compound & space group & system & experiment & functional & remark & result \\
\hline
wurtzite MgSe & P6₃mc & +2.4% biaxial strain parallel to (101̄0) & - & PET-MAD-S 1.6 (machine-learned potential) & - & volume per atom 27.0 Å^3/atom \\
Cs2Ca2AsSb & P4mm & - & - & SCAN & - & calculated band gap 1.95 eV \\
ScAlN₂ & R3̄m & +2% biaxial strain parallel to (0001) & - & r2SCAN meta-GGA & - & volume per atom 10.2 Å^3/atom \\
Y10PN & P2/m & +2% biaxial strain in the (001) plane & - & HISS & - & volume per atom 30.7 Å^3/atom \\
Sr₄ZnCdP₂As₂ & Pm & - & - & SevenNet-l3i5 (machine-learned potential) & - & lowest optical phonon frequency at Γ (imaginary shown as negative) 47.89 1/cm \\
MgS & F4̄3m & - & - & DFT (PBEsol) & - & calculated smallest direct gap 3.329 eV \\
Cu4Co4Pt2MnNi & I4/mmm & - & - & DFT-LDA & doubtful: it includes the strain energy of another functional's geometry & ΔE_mix vs. P4/mmm Cu₂Co₂PtNi and P4/mmm Cu₂Co₂PtMn -32.08 meV atom⁻¹ \\
Ca2V2O7 & C2/m & - & Ca2V2O7 (P-1): band gap 2.67 eV (powder, UV-visible absorption edge) & HSE06 hybrid DFT & - & calculated band gap 4.78 eV \\
Ir₂ZnAl & Fm3̄m & - & - & vdW-DF-cx & - & density of states within about 0.2 eV of the Fermi energy 0.252 states/eV per atom; Fermi velocity averaged over the Fermi surface 9.555 10⁵ m/s \\
Li2O & Pnma & +1.2% biaxial strain in the (001) plane & - & DFT (PBEsol) & - & total energy per atom referenced to zero strain 1.209 meV atom⁻¹; avg. in-plane stress (+ = tension) 2.077 GPa \\
Li₂Ba₂ZrSe₃S₂ & C2/m & - & - & DFT (PBEsol) & doubtful & orientationally averaged electronic relative permittivity ε_r,∞ 6.838; n_avg (long-wavelength limit, mean over directions) 2.615 \\
SrGeS₂ & Pm & - & - & DFT (PBEsol) & - & volume per atom 22.5 Å^3/atom \\
YZnPO & P4/nmm & - & - & mBJ & - & calculated smallest direct gap 2.140 eV \\
TiPt₂O₆ & P3̄1m & constrained to the HfPt₂O₆ lattice & - & SCAN & - & calculated smallest direct gap 1.160 eV \\
RuRhGaGe & F-43m & - & - & r2SCAN meta-GGA & - & formation energy per atom -0.43 eV atom⁻¹ \\
InSbSe₄ & C2/m & - & - & DFT (PBEsol) & - & density of states within about 0.2 eV of the Fermi energy 0.386 states/eV per atom; G_VRH 13.15 GPa; VRH Young's modulus 35.87 GPa; Poisson's ratio (Voigt–Reuss–Hill average) 0.364; longitudinal acoustic velocity (polycrystalline average) 3.123 km s⁻¹; S-wave velocity of the polycrystalline material 1.446 km s⁻¹ \\
fluorite TiO₂ & - & - & TiO2 (P42/mnm): volume 10.41 Å³/atom (diffraction) & HSE06 hybrid DFT & - & volume per atom 9.1 Å^3/atom \\
LaYPd₂ & P4/mmm & - & - & HISS+SOC & - & density of states within about 0.2 eV of the Fermi energy 0.589 states/eV per atom; Fermi velocity averaged over the Fermi surface 6.347 10⁵ m/s \\
SrLaSbS & R3m & - & - & r2SCAN meta-GGA & - & formation energy per atom -1.90 eV atom⁻¹ \\
MgNiO₂ & I4₁/amd & +2% biaxial strain parallel to (001) & - & MACE-MPA-0 (machine-learned potential) & not the ground state & total energy per atom referenced to zero strain 6.351 meV atom⁻¹; avg. in-plane stress (+ = tension) 5.150 GPa \\
RhIn₂ & Cmc2₁ & +3% axial strain in the [001] direction & - & r2SCAN meta-GGA & - & volume per atom 22.2 Å^3/atom \\
BaPdZn₂Al & Imm2 & 2 GPa & - & r2SCAN meta-GGA & - & density of states within about 0.2 eV of the Fermi energy 0.458 states/eV per atom \\
SnSeS & P2/m & - & - & HSE06+D3(BJ) & - & calculated smallest direct gap 1.740 eV \\
MgPb₂SnS₄ & P2/m & +1.2% axial strain in the [100] direction & - & r2SCAN meta-GGA & - & lowest optical phonon frequency at Γ (imaginary shown as negative) 29.17 1/cm \\
BaZrO₃ & C222₁ & constrained to the BaTiO₃ lattice & unstrained BaZrO3 (cubic perovskite, Pm-3m): smallest direct gap 4.86 eV (UV-visible transmittance) & RS-DDH & - & calculated smallest direct gap 5.126 eV \\
half-Heusler LuNiSb & - & 4 GPa & LuNiSb (F-43m) at ambient pressure: volume 20.04 Å³/atom (diffraction) & optB86b-vdW & - & volume per atom 19.4 Å^3/atom \\
ZrTi₂W & P4/mmm & - & - & MS-PBEl & - & density of states within about 0.2 eV of the Fermi energy 1.515 states/eV per atom; Fermi velocity averaged over the Fermi surface 3.133 10⁵ m/s \\
Ga₃AlN₃As & P3m1 & +2.4% shear deformation between [11̄00] and [112̄0] & - & optB88-vdW & - & calculated band gap 0.00 eV \\
InGa₂AlSb₄ & I4̄ & +3% axial strain in the [110] direction & - & r2SCAN meta-GGA & - & avg. transverse strain ε_T -0.735 % \\
ScRh5 & Cmmm & - & - & HSEsol & - & density of states within about 0.4 eV of the Fermi energy 0.781 states/eV per atom \\
Mg₅S₄Se & I4/mmm & - & - & HSE06 hybrid DFT & doubtful & m_e* 0.33 m₀ \\
Al3BP3As & Pmm2 & +0.75% biaxial strain in the (001) plane & - & HSE06 hybrid DFT & - & calculated smallest direct gap 1.520 eV \\